| formula | space group | case | method | result | observed |
|---|---|---|---|---|---|
| tetradymite-type Sb2SeTe2 | R-3m | - | DFT (LDA) | cell volume per atom 28.7 Å^3/atom | volume 30.32 Å³/atom (302 K, diffraction) |
| NaLaS2 | I41/amd | started as I41/amd | DFT-PBEsol | formation energy -1.86 eV per atom | - |
| In2AlSb3 | Imm2 | on the lattice of Ga2AlSb3 | HSE06@PBE | calculated minimum vertical band gap 1.805 eV | - |
| tetragonal AlCa2O6Ta | P4/mmm | - | rSCAN | formation energy -3.33 eV per atom | - |